Calculated properties

Q: What does WC give for a tungsten substitutional on titanium (WTi) in delta-titanium dihydride (1 in 16) (remark: doubtful: it includes the strain energy of another functional's geometry)?
A: The ΔE$_{sub}$ is 2.03 eV.

Q: What does HSE06 hybrid DFT give for a 2D slab of tungsten trisulphide (P4/ncc, no. 130) (1 layer)?
A: The calculated lowest direct band-gap energy E$_{dir}$ is 1.676 eV.

Task: estimate the DFT-LDA result for ZrHf$_{3}$N$_{4}$ (Imm2, no. 44).
Answer: calculated electronic band gap 0.00 eV

Q: What does r2SCAN meta-GGA give for a zinc substitutional on aluminum (ZnAl) (next to 4 N) in Al$_{2}$Ga$_{4}$N$_{5}$P (P3m1, no. 156) (1 in 8)?
A: The ΔE$_{sub}$ is 2.06 eV.

Q: What does HSE03 give for a (11$\bar{2}$0)-oriented surface of GaScN$_{2}$ (P3m1, no. 156) (6.7 Å film)?
A: The calculated lowest direct band-gap energy E$_{dir}$ is 2.812 eV.

Q: What does PW91 give for a (100)-oriented surface of TaTiSi$_{2}$ (Immm, no. 71) (8.9 Å film)?
A: The WF is 4.07 eV.

Q: What does DFT-LDA give for a (110)-oriented slab of HgPd (about 11 Å thick)?
A: The WF is 4.84 eV.

Q: What does DFT (PBE) give for Co$_{2}$SrAs$_{2}$ (I4/mmm, no. 139)?
A: The enthalpy of formation is -0.60 eV per atom.

Task: estimate the r2SCAN meta-GGA result for a phosphorus substitutional on nitrogen (PN) (site 6 of 6) in GaInN$_{2}$ (Cm, no. 8) (1 in 18).
Answer: calculated largest spacing between adjacent energy levels near the Fermi level 0.490 eV and calculated E$_{gap}$ (HOMO-LUMO) 0.490 eV
In experiments on In0.5Ga0.5N (alloy, wurtzite, P63mc), the band gap is 1.75 eV (film, 295 K, optical absorption).

Q: What does r2SCAN meta-GGA give for the neutral antimony vacancy (VSb) in Au$_{3}$Y$_{3}$Sb$_{4}$ (I$\bar{4}$3d, no. 220) (40-atom cell)?
A: The total magnetic moment per cell is 0.993 Bohr magnetons and the largest local magnetic moment (spin contribution) is 0.050 Bohr magnetons.

Q: What does PET-MAD-S 1.6 (machine-learned potential) give for AuGaS$_{3}$ (Cc, no. 9)?
A: The VRH shear modulus G is 19.90 GPa, the E$_{VRH}$ is 49.31 GPa, the maximum zone-centre vibrational frequency of the computational cell is 353.2 1/cm, the polycrystalline Poisson's ratio ν (Hill average) is 0.239, the longitudinal sound speed in the polycrystalline material is 3.236 km/s and the speed of sound (shear waves, polycrystal) is 1.895 km/s.

Q: What does AM05 give for a (11$\bar{2}$0)-oriented surface of hexagonal cesium magnesium trichloride (P6$_{3}$/mmc, no. 194) (14.9 Å film) (remark: doubtful: it includes the strain energy of another functional's geometry)?
A: The surface energy is 0.14 J/m2.